Simulation summary

Task: estimate the DD-RSH-CAM with spin-orbit coupling result for AgGaGeSe4 (space group I-4, #82).
Answer: calculated band gap 2.46 eV
Experimentally, Ag0.5Ga0.5Ge0.5Se2 (alloy, I-42d) has a band gap of 1.86 eV.

Task: estimate the an optimally tuned hybrid with spin-orbit coupling result for CuTaS3 (space group Pnma, #62).
Answer: calculated band gap 1.16 eV
Measurements on it find a band gap of 1.24 eV (photoluminescence).

Q: What does HSE give for Rb2Zn2O3 (space group C2/m)?
A: The calculated band gap is 3.06 eV.

Q: What does HSE give for Rb2TiP2 (space group Ibam, #72)?
A: The calculated band gap is 1.07 eV.

Task: estimate the HSE result for ErAsTe (space group Pnma, #62) (remark: 4f levels left out).
Answer: calculated band gap 0.56 eV

Q: What does r²SCAN give for Ca2Ge3O8 (space group C2/m, #12)?
A: The calculated band gap is 3.85 eV.

Task: estimate the HSE result for rock-salt europium monoxide.
Answer: calculated band gap 0.22 eV
When EuO (Fm-3m) is measured, the band gap is 1.1 eV (rocksalt).

Task: estimate the r²SCAN result for Rb2Nb3F9 (space group C2/m, #12).
Answer: calculated band gap 1.67 eV

Q: What does HSE give for Zn2Sc2O5 (space group R3m)?
A: The calculated band gap is 4.26 eV.

Q: What does HSE give for Ba4Nb2O9 (space group P321, #150)?
A: The calculated band gap is 5.21 eV.

Q: What does r2SCANh give for half-Heusler TaRuSb?
A: The calculated band gap is 1.36 eV.

Task: estimate the r2SCAN+rVV10 result for diaspore-type gallium oxyhydroxide.
Answer: calculated band gap 4.37 eV
Measurements on GaO(OH) (α, orthorhombic, Pnma) find an optical gap of 5.27 eV (direct allowed, sol-gel film on quartz annealed at 300 C, UV-VIS absorption).

Task: estimate the HSE result for KTaB2O6 (space group Pmn21, #31).
Answer: calculated band gap 5.29 eV

Q: What does HSE give for In8Ru(PF6)7F6 (space group P-1)?
A: The calculated band gap is 1.39 eV.

Task: estimate the GGA-PBEsol result for Fe8Al3 (space group R-3m).
Answer: calculated band gap 0.00 eV

Task: estimate the r²SCAN result for kesterite Cu2ZnSiTe4.
Answer: calculated band gap 0.73 eV
When Cu2ZnSiTe4 (tetragonal, I-42m) is measured, the band gap is 1.47 eV.

Task: estimate the r²SCAN result for La3IrO7 (space group Cmcm).
Answer: calculated band gap 0.26 eV

Task: estimate the r²SCAN result for Mn13Si2 (space group P-1).
Answer: calculated band gap 0.00 eV

Q: What does DD-RSH-CAM with spin-orbit coupling give for AgZnGaSe3 (space group Cm)?
A: The calculated band gap is 1.55 eV.

Q: What does DD-r2SCANH with spin-orbit coupling give for Mg3SeS2 (space group Cc, #9)?
A: The calculated band gap is 5.14 eV.

Q: What does HSE give for Li2OsO4 (space group P-1, #2)?
A: The calculated band gap is 1.89 eV.

Q: What does evGW0 give for ScInS3 (space group Cmc21, #36)?
A: The calculated band gap is 3.43 eV.

Q: What does an optimally tuned hybrid with spin-orbit coupling give for SrBi2O6 (space group P-31m, #162)?
A: The calculated band gap is 3.30 eV.
Measurements on it find an optical gap of 2.0 eV (diffuse reflectance).

Q: What does evGW0 give for CaTi5O11 (space group P21/c)?
A: The calculated band gap is 4.94 eV.